First-principles data

* zircon dysprosium vanadate: HSEsol (remark: 4f levels left out) calculated energy band gap 4.6 eV [measured: band gap 3.65 eV (powder, diffuse reflectance)]
* trigonal Cs3Sb2Br9 (cesium antimony bromide) in P-3m1, #164: revPBE calculated energy band gap 2.3 eV [measured: band gap 2.36 eV (trigonal)]
* half-Heusler BiLaPd: rev-vdW-DF2 calculated energy band gap 0.3 eV [measured: band gap 0.05 eV (polycrystal, Arrhenius slope of high-temperature resistivity)]
* stannite-type CZTSe: r²SCANh calculated energy band gap 0.6 eV [measured: Cu2ZnSnSe4 (kesterite): band gap 1.0 eV (direct)]
* monoclinic B5CdK3O10 in P2_1/c, #14, with r2SCAN cell and atomic positions: HSE06 (remark: it relaxed far from the starting structure) calculated energy band gap 5.7 eV
* defect chalcopyrite HgIn2Te4: r²SCAN+D3 calculated energy band gap 1.0 eV [measured: band gap 0.86 eV]
* hexagonal AsClHg3S4 in P6_3mc, #186: HSE06, corrected for spin-orbit coupling calculated energy band gap 2.5 eV [measured: optical gap 2.41 eV (taken as an indirect gap, at room temperature, from a Tauc plot of absorption, on a single crystal)]
* KTaO3 in Pm-3m, on the r2SCAN structure: LC-ωPBE calculated energy band gap 8.9 eV [measured: band gap 3.5 eV (perovskite)]
* monoclinic MoF5 (molybdenum pentafluoride) in C2/m, #12: B3LYP (remark: it relaxed far from the starting structure) calculated energy band gap 2.8 eV
* CsCl-type cesium bromide in Pm-3m, #221, geometry optimized at the r²SCAN+rVV10 level: an optimally tuned hybrid with spin-orbit coupling calculated energy band gap 7.4 eV [measured: band gap 7.3 eV]
* monoclinic CaAlSiN3 (CASN) in Cc, #9: revTPSS calculated energy band gap 3.4 eV [measured: CaAlSiN3 (alloy, Cmc21): band gap 5.0 eV]
* Pb3Bi(PO4)3 in Cc: HSE06 calculated energy band gap 5.1 eV
* LiNbO3-type lithium tantalate: HSE06, corrected for spin-orbit coupling calculated energy band gap 5.3 eV [measured: band gap 4.8 eV (powder, UV-vis diffuse reflectance)]
* PdTe2 in P-3m1: HSE06 calculated energy band gap 0.0 eV [measured: band gap 0 eV (C6, a metal, no gap)]
* orthorhombic Cs2Se8Sn3Zn in P2_12_12_1, #19, geometry optimized at the r²SCAN+rVV10 level: HLE17 calculated energy band gap 1.5 eV [measured: band gap 2.12 eV (orthorhombic)]
* monoclinic Hg3S4Tl2 in C2/c, #15: r²SCANh calculated energy band gap 2.5 eV [measured: optical gap 2.05 eV (at an unstated temperature)]